orthorhombic AlGaSrTe$_2$S$_2$ (Pnc2, #30) by r2SCAN meta-GGA → effective mass of electrons 0.37 mₑ
orthorhombic Mo$_2$Sc$_4$AsTe (Cmmm, #65) by optB88-vdW → DOS near E$_F$ (about ±0.2 eV) 1.117 states/eV per atom
rhombohedral SnPdSe$_2$ (R-3m, #166) by DFT (PBEsol) → DOS near E$_F$ (about ±0.2 eV) 0.578 states/eV per atom, ⟨v$_F$⟩ 7.058 10⁵ m/s, G$_{VRH}$ 30.09 GPa, isotropic Young's modulus in the Voigt–Reuss–Hill (VRH) scheme 80.68 GPa, elastic constant C$_{11}$ 124.4 GPa, elastic constant C$_{12}$ 63.85 GPa
cubic SrKP (F-43m, #216) by SevenNet-l3i5 (machine-learned potential) → longitudinal wave speed c$_L$ in a polycrystal 4.072 km s⁻¹, v$_t$ (polycrystal) 2.133 km s⁻¹, Debye temperature Θ$_D$ from the average sound velocity 218.1 K
rhombohedral La$_3$AsO$_6$ (R-3, #148) by r2SCAN+D3(BJ)-ATM → E$_f$ -3.0 eV per atom
tetragonal InAgS$_2$, +1% [100] uniaxial strain by SevenNet-0 (machine-learned potential) → volume 25 Å³/atom; vs measured: unstrained InAgS2 (I-42d): volume 24.16 Å³/atom (diffraction)
tetragonal Fe$_2$SrP$_2$ (I4/mmm, #139) by DFT (PBEsol) → Debye temperature Θ$_D$ from the average sound velocity 450.2 K
CuHg2ScTe4 (Cm) by MACE-MPA-0 (machine-learned potential) → G$_{VRH}$ 11.02 GPa, isotropic Young's modulus in the Voigt–Reuss–Hill (VRH) scheme 29.93 GPa, Poisson's ratio (Hill) 0.358, longitudinal wave speed c$_L$ in a polycrystal 2.831 km s⁻¹, v$_t$ (polycrystal) 1.332 km s⁻¹, Debye temperature Θ$_D$ from the average sound velocity 137.7 K
Ga5AlAs4Bi2 (P3m1) by HSE06 hybrid DFT (remark: doubtful: it includes the strain energy of another functional's geometry) → E$_f$ -0.3 eV per atom
Sc2PbSnO6 (R-3) by GW (G₀W₀@PBEsol) → calculated energy band gap 4.7 eV
Mg2Zn2SnSiO8 (C2/m) by SevenNet-l3i5 (machine-learned potential) → lowest optical phonon frequency at Γ (imaginary shown as negative) 131.9 cm^-1
orthorhombic Al$_3$BP$_3$As (Pmm2, #25), +1% equibiaxial strain in (001) by r2SCAN meta-GGA (remark: without LO-TO splitting) → highest-frequency Γ mode without LO–TO splitting 628 cm^-1
In4GaAsSb4 (Imm2), at 6 GPa by PET-OMat-S (machine-learned potential) → volume 30 Å³/atom
rhombohedral BiScBa$_2$O$_6$ (R-3, #148), +1% equibiaxial strain in (0001) by r2SCAN meta-GGA (remark: without LO-TO splitting) → highest-frequency Γ mode without LO–TO splitting 695 cm^-1
tetragonal AlInMgSe$_4$ (I-4, #82) by AM05 (remark: doubtful: it includes the strain energy of another functional's geometry) → E$_f$ -0.8 eV per atom
cubic SnCoMn$_2$ (F-43m, #216), +2% biaxial (111) strain at constant perpendicular cell length by optB88-vdW (remark: doubtful: the run may have ended in a false, metastable or unconverged electronic or spin state) → net spin moment 2.0 μB per atom; vs measured: unstrained SnCoMn2 (F-43m): saturation moment per atom 0.745 μB (polycrystal, 5 K, SQUID)